Ba2MgS2Br2 in I4/mmm, +2% biaxial strain parallel to (100), zero out-of-plane strain by HSE06+BSE → EB of the lowest-lying direct exciton 0.518 eV, real part of the complex refractive index at 589 nm with excitonic effects 2.167
ZrSnS4 in P-3m1, 2 + 2 superlattice by r²SCAN+rVV10 → volume per atom 23 Å3/atom
CaGeTe2 in P4/mmm by DFT-LDA → ΔEf -0.9 eV atom⁻¹
Ag2InBS4 in I-4 by PET-OMat-S (machine-learned potential) (remark: without LO-TO splitting) → highest-frequency Γ mode without LO–TO splitting 585 cm^-1
SrBi2ZrO6 (strontium bismuth zirconium oxide) in R-3 by DFT-LDA → ΔEf -2.6 eV atom⁻¹
RhCoAl2 intermetallic in Fm-3m by HSE → density of electronic states g(E) within roughly 0.2 eV on either side of the Fermi level 0.192 states/eV per atom, mean magnitude of the group velocity on the Fermi surface 5.891 10⁵ m/s
BaLaAl2O6 (barium lanthanum aluminum oxide) in Fm-3m by HSE → ΔEf -2.9 eV atom⁻¹
Hf2TiTe6 in P-3m1, +2% biaxial strain in the (0001) plane, other dimensions held by r²SCAN+D3(BJ) → density of electronic states g(E) within roughly 0.2 eV on either side of the Fermi level 0.265 states/eV per atom, ⟨σ∥⟩ (tension positive) 1.824 GPa
InAlP2 in P3m1, -2.25% uniaxial strain along [0001] by QSGW → computed minimum vertical band gap 2.682 eV; vs observed: Al0.5In0.5P (alloy, F-43m): smallest direct gap 2.69 eV (film, 5 K)
tetragonal KN3, uniaxially strained by -1% along [100] by evGW0@PBEsol → computed minimum vertical band gap 7.593 eV
Hf2CSn MAX phase, +6.75% [1-100]/[0001] shear strain by GGA-PBEsol → lowest optical phonon frequency at Γ (imaginary shown as negative) 40.73 cm^-1
TaVRu2 intermetallic in P4/mmm by HSE → volume per atom 14 Å3/atom
Mo3S4SeTe in Cm by GFN1-xTB (tight binding) (remark: doubtful: it relaxed to a cell whose proportions differ from the given one's by over 8%) → volume per atom 19 Å3/atom
Al2SeSI2 in P-1 by r²SCAN+D3(BJ)-ATM → volume per atom 32 Å3/atom
MgPdNiIn intermetallic in F-43m by HSE (remark: without LO-TO splitting) → highest-frequency Γ mode without LO–TO splitting 259 cm^-1
GaAl3AsSb3 in Amm2, 2 GPa by HSE (remark: without LO-TO splitting) → highest-frequency Γ mode without LO–TO splitting 367 cm^-1
NaAgF2 (sodium silver fluoride) in P21/m, uniaxially strained by -1% along [100] by r²SCAN → strain energy 0.275 meV atom⁻¹, uniaxial stress σ (positive in tension) -0.669 GPa
TiGe in Pnma, on the lattice of ZrGe by r²SCAN → lowest optical phonon frequency at Γ (imaginary shown as negative) 71.23 cm^-1
Si7C in Pmm2, uniaxially strained by -0.8% along [100] by r²SCAN → a-axis length 3.606 Å, unit-cell edge length b 7.358 Å, unit-cell edge length c 5.179 Å, volumetric mass density 2.521 g cm⁻³, ⟨dNN⟩ 2.135 Å, smallest first-neighbour distance of silicon 1.936 Å
MgCd3STe3 in Pm by HSE → ΔEf -0.7 eV atom⁻¹
Ti3VW2Rh3Ga3 in Imm2 by HSE (remark: not the ground state) → ΔEf -0.5 eV atom⁻¹
Ga3AlAsSbP2 in Pmm2 by HSE → volumetric mass density 4.469 g cm⁻³, ⟨dNN⟩ 2.433 Å, a-axis length 4.021 Å, unit-cell edge length b 8.046 Å, unit-cell edge length c 5.683 Å, average distance between Sb and its 4 nearest neighbours 2.592 Å
RuO2 in P42/mnm, -1.5% biaxial strain in the (110) plane by HSE → computed VBM–CBM gap 0.0 eV; vs observed: unstrained RuO2 (P42/mnm): band gap 0 eV (a metal, no gap)
ScRhCu2 intermetallic in P4/mmm by r²SCAN → volumetric mass density 8.188 g cm⁻³, ⟨dNN⟩ 2.626 Å, a-axis length 3.713 Å, unit-cell edge length c 4.044 Å, average of the 12 shortest interatomic distances from the Cu site 2.705 Å